Calculated properties

Formula	Space group	System	Method	Result	measured
TiBe2	P6/mmm	-	PBE	energy of formation -0.15 eV/atom	-
CsRbMoO4	Pnma	-	HSE06	theoretical least direct gap 6.27 eV; density 4.00 g/cm³	-
B3BrH12Sr2	Cmcm	-	r2SCAN	energy of formation -0.59 eV/atom	-
Ca2FeMgSn2	P4/nmm	transition: Néel	PBE linear response	Curie-Weiss temperature by linear response -383 K; magnon bandwidth by linear response 237 meV; magnon speed by linear response 77.3 km/s	-
Cl2Pd	P2_1/c	-	r2SCAN+rVV10	volume 22.7 Å³/atom	Cl2Pd (Pnnm): volume = 23.33 Å³/atom (diffraction)
CuHg2InSe4	Cm	-	HSE06	theoretical least direct gap 0.24 eV	-
H4Na2Pd	I4/mmm	-	r2SCAN	energy of formation -0.32 eV/atom	-
LiCuNiF5	C2/c	-	r2SCAN+U	largest altermagnetic splitting 0.14 eV; mean altermagnetic splitting 0.029 eV; lead of the best altermagnetic order over the best other 2.0 meV per magnetic atom	-
Cs2KAlAs2	Immm	-	HSE06	theoretical least direct gap 1.12 eV	-
F8TiV	P4/mmm	-	r2SCAN+U	net moment 0.00 μB/atom	-
CaCu5-type Ni5Th	-	-	r2SCAN	net moment 0.23 μB/atom	-
Bi2HgTe3	R-3m	-	r2SCAN+rVV10	volume 35.0 Å³/atom	-